r2SCAN predicts that hexagonal intermetallic Ca$_{4}$Mg$_{3}$ [P6/mmm, no. 191] has a volume of 33.6 Å³ per atom. r2SCAN gives tetragonal intermetallic Sc$_{4}$CoIn$_{3}$ [P4/mmm, no. 123] a volume of 20.7 Å³ per atom. r2SCAN gives monoclinic AsP$_{5}$Y$_{6}$ [C2/m, no. 12] a volume of 23.2 Å³ per atom. r2SCAN gives tetragonal intermetallic ZrTaNb [I4mm, no. 107] a volume of 19.7 Å³ per atom. r²SCAN+rVV10 gives LiPaBr5 [C2/c] a volume of 34.8 Å³ per atom. r2SCAN gives tetragonal intermetallic NiRhPtGa [I$\bar{4}$m2, no. 119] a volume of 13.4 Å³ per atom. r2SCAN gives trigonal intermetallic Y$_{2}$Cu$_{6}$Zn [P$\bar{3}$m1, no. 164] a volume of 15.8 Å³ per atom. r2SCAN gives tetragonal intermetallic Y$_{3}$Rh$_{2}$ [P4/mbm, no. 127] a volume of 22.8 Å³ per atom. r2SCAN gives tetragonal intermetallic Ca$_{2}$Pd$_{3}$Ga$_{4}$Sn [P$\bar{4}$m2, no. 115] a volume of 19.7 Å³ per atom. r2SCAN gives orthorhombic intermetallic SrCaAgGa [Amm2, no. 38] a volume of 29.1 Å³ per atom. r²SCAN+rVV10 gives tetragonal Bi$_{5}$SiY$_{8}$ [I$\bar{4}$, no. 82] a volume of 28.4 Å³ per atom. r²SCAN+rVV10 predicts that monoclinic hafnium titanium telluride HfTiTe$_{3}$ [P2$_{1}$/m, no. 11] has a volume of 26.5 Å³ per atom. r²SCAN+U gives tetragonal lithium copper nickel fluoride LiCuNiF$_{6}$ [P4$_{2}$nm, no. 102] a volume of 10.4 Å³ per atom. r2SCAN predicts that ScRh4ZnIn2 [P4/mmm] has a volume of 15.6 Å³ per atom. r2SCAN predicts that cubic intermetallic La$_{4}$CuIn$_{12}$ [Im$\bar{3}$m, no. 229] has a volume of 26.0 Å³ per atom. r2SCAN gives trigonal F$_{6}$Ga$_{3}$NaO$_{2}$ [P$\bar{3}$m1, no. 164] a volume of 12.5 Å³ per atom. r2SCAN gives Pd2NiAl [Fm-3m] a volume of 13.3 Å³ per atom. r²SCAN+U predicts that Nd2CoMnO6 [P21/c] has a volume of 11.6 Å³ per atom. r2SCAN gives tetragonal calcium chromium osmium phosphide CaCrOsP$_{2}$ [I$\bar{4}$m2, no. 119] a volume of 16.1 Å³ per atom. r2SCAN gives monoclinic intermetallic Y$_{2}$ScMg$_{8}$ [C2/m, no. 12] a volume of 24.5 Å³ per atom. r2SCAN predicts that Sc4Ni2Cu [R-3m] has a volume of 17.8 Å³ per atom. r2SCAN predicts that RePO5 [C2/c] has a volume of 14.6 Å³ per atom. r2SCAN predicts that triclinic Na$_{4}$S$_{5}$Si$_{2}$ [P$\bar{1}$, no. 2] has a volume of 21.3 Å³ per atom. r²SCAN+U gives monoclinic copper magnesium vanadium oxide Cu$_{2}$MgV$_{2}$O$_{8}$ [P2$_{1}$/c, no. 14] a volume of 11.9 Å³ per atom. In experiments on Cu2MgV2O8 (P21/c), the volume is 11.92 Å³/atom (diffraction). r²SCAN+rVV10 predicts that triclinic C$_{14}$H$_{7}$ClN$_{4}$O$_{5}$ [P$\bar{1}$, no. 2] has a volume of 10.5 Å³ per atom. r2SCAN predicts that tetragonal intermetallic Sc$_{5}$InGa$_{2}$ [I4/mcm, no. 140] has a volume of 21.9 Å³ per atom. r²SCAN+rVV10 gives triclinic C$_{13}$H$_{13}$F$_{3}$N$_{2}$O$_{2}$ [P$\bar{1}$, no. 2] a volume of 9.2 Å³ per atom. r²SCAN+U predicts that LiCu2BP2O8(OH)2 [C2/c] has a volume of 9.7 Å³ per atom. Experiment gives LiCu2BP2O8(OH)2 (C2/c) a volume of 9.64 Å³/atom (296 K, diffraction). r²SCAN+rVV10 predicts that trigonal europium yttrium selenide EuY$_{2}$Se$_{3}$ [P$\bar{3}$m1, no. 164] has a volume of 24.9 Å³ per atom. r2SCAN predicts that orthorhombic strontium platinum gallium germanide SrPtGa$_{2}$Ge [Imm2, no. 44] has a volume of 20.0 Å³ per atom. r2SCAN predicts that tetragonal lanthanum zinc indium silicide La$_{2}$Zn$_{4}$InSi$_{3}$ [P$\bar{4}$m2, no. 115] has a volume of 19.7 Å³ per atom. r2SCAN predicts that monoclinic dysprosium cobalt germanide Dy$_{2}$CoGe$_{2}$ [C2/m, no. 12] has a volume of 19.6 Å³ per atom.